DFT results

crystal, space group, system, observed, method, remark, result
BiInS3, -, "Sn dopant on an In site in a sheet, 1/7 substitution", -, LDA, doubtful: it includes the strain energy of another functional's geometry, substitution energy 0.77 eV
PbSnTe2, R-3m, "neutral Sn on the Te site, cell size N_atoms = 28", -, LDA, doubtful, net spin moment of the cell 0.000 μB
monoclinic HfO2, P21/c, "neutral O vacancy (4-fold site), 24-atom cell, Hf-rich", -, PET-OMAD-S (machine-learned potential), -, formation energy 1.55 eV
In2GaAs2Sb, P3m1, "neutral Sb vacancy defect, relative to the pure elements, supercell of 24 atoms", -, r2SCAN, doubtful: it includes the strain energy of another functional's geometry, formation energy 2.05 eV
Mg3Zn2O5 (110) surface, I4/mmm, 4.3 Å slab, -, PBE, -, mean distance to the nearest neighbour 2.124 Å; distance between the film's outermost nuclei 2.265 Å; shortest distance between two atoms 2.113 Å
In4TeSeS2, P3m1, "As dopant on a Se site, 1/4 substitution", -, HSE06, -, calculated widest gap near the Fermi level 0.753 eV; calculated gap between filled and empty levels 0.000 eV
3C-gallium phosphide, -, "neutral Ga on the P site, cell size N_atoms = 32", -, r2SCAN, "doubtful: the moment doesn't fit the electron count, so bands are partly filled on this k-mesh", net spin moment of the cell 0.889 μB; largest spin moment on one atom 0.095 μB
orthorhombic GeS, Pnma, "sheet, 2 layers", "GeS (Pnma): band gap = 1.6 eV (nanostructure, 60 layers, absorption edge)", PBE0@PBE, -, calculated band gap 2.76 eV
B20 cobalt monosilicide (001) surface, P213, 6.6 Å slab, CoSi (P213): work function = 4.87 eV (polycrystal), LDA, -, work function 4.73 eV
In2Al4As3P3, P3m1, -, -, PBEsol, -, electron effective mass 0.40 electron masses
InAl2P3, P3m1, "Pb dopant on an In site, -2.4% equibiaxial strain in (0001) ∥ cubic {111}, replacing 1 in every 4", -, LDA, doubtful: it includes the strain energy of another functional's geometry, substitution energy 1.69 eV
Pb5S4Se (010) surface, Immm, 5.9 Å slab, -, revTPSS, -, ionization energy 4.31 eV
β-molybdenum disilicide (0001) surface, P6222, 8.8 Å slab, MoSi2 (I4/mmm): work function = 4.73 eV, revPBE, -, work function 4.03 eV
NiIBr, R3m, -, -, rev-vdW-DF2, -, volume 26.0 Å³ per atom
CdMn3Te4, P-3m1, -, -, PET-OMat-S (machine-learned potential), not the ground state, elastic constant C44 9.11 GPa
3C-SiC, F-43m, -, "formation enthalpy = -65.3 kJ/mol (cubic, beta, 298.15 K)", PBEsol, -, formation energy -0.27 eV per atom